DFT results

1. HfTiO4 (space group P21212): MACE-MPA-0 (machine-learned potential) volume 11.5 Å³/atom
2. zinc-blende GaSb (space group F-43m): DFT-PBEsol volume 28.5 Å³/atom
3. ZrNbTi2Ge4 (space group Pmmm), 1 + 1 superlattice: DFT-PBEsol volume 16.6 Å³/atom
4. NbMoSSe3 (space group Pmm2, no. 25): rVV10 volume 21.4 Å³/atom
5. Zr2TaTiSi4 (space group Pm, no. 6), 1 + 1 superlattice: DFT-PBEsol volume 16.0 Å³/atom
6. CdHgS2 (space group Pmn21, no. 31): PW91 volume 26.6 Å³/atom
7. Zr2MoWN4 (space group P-6m2), 2 + 2 superlattice: PET-MAD-S 1.6 (machine-learned potential) volume 12.8 Å³/atom
8. EuGe2 (space group P6/mmm, no. 191): MACE-MPA-0 (machine-learned potential) volume 24.2 Å³/atom
9. AlGaO3 (space group Cm, no. 8), 2 + 2 superlattice: PET-OMAD-S (machine-learned potential) volume 13.8 Å³/atom
10. Cs2SnGeBr6 (space group P4/mmm, no. 123), 2 + 2 superlattice: DFT-r2SCAN (remark: doubtful: differences from other cells or methods may come from unequal k-meshes, smearings or other settings) volume 37.2 Å³/atom
11. SrZnF4 (space group P4/mmm, no. 123): DFT-PBEsol volume 13.0 Å³/atom [measured: SrZnF4 (I41/a): volume 14.42 Å³/atom (diffraction)]
12. MgZnCd2Te4 (space group Pmm2, no. 25), 2 + 2 superlattice: DFT-PBEsol volume 32.3 Å³/atom
13. AgAuYTlO4 (space group P-6m2, no. 187), 2 + 2 superlattice: SevenNet-0 (machine-learned potential) volume 17.1 Å³/atom
14. HfGeSi2O8 (space group Imm2, no. 44), 1 + 1 superlattice: MACE-MPA-0 (machine-learned potential) volume 9.6 Å³/atom
15. TiMoSe4 (space group P-6m2, no. 187): PBE+D3(BJ) volume 20.3 Å³/atom
16. Li2SrTa2O7 (space group I4/mmm): SevenNet-l3i5 (machine-learned potential) volume 12.3 Å³/atom [measured: volume 11.83 Å³/atom (diffraction)]
17. LiSbS2 (space group P4/mmm, no. 123): DFT-r2SCAN volume 19.8 Å³/atom
18. GaAlAsP (space group Pc, no. 7), 2 + 2 superlattice: PET-OMat-S (machine-learned potential) volume 22.2 Å³/atom
19. Sn2Ge2SSeTe2 (space group Pm, no. 6), 2 + 2 superlattice: rev-vdW-DF2 volume 27.4 Å³/atom
20. BeFeCoSi (space group F-43m, no. 216): SevenNet-0 (machine-learned potential) volume 9.7 Å³/atom
21. D019 Ti3Ga (space group P63/mmc): DFT-PBEsol volume 15.7 Å³/atom [measured: volume 16.54 Å³/atom (diffraction)]
22. CdZn3S2Te2 (space group P3m1, no. 156): DFT-r2SCAN volume 25.2 Å³/atom
23. cubic BaSnO3 (space group Pm-3m, no. 221): DFT-PBE volume 15.1 Å³/atom [measured: volume 13.87 Å³/atom (diffraction)]
24. Mg2SeS (space group P4/mmm, no. 123), 3 + 3 superlattice: DFT-PBE volume 19.9 Å³/atom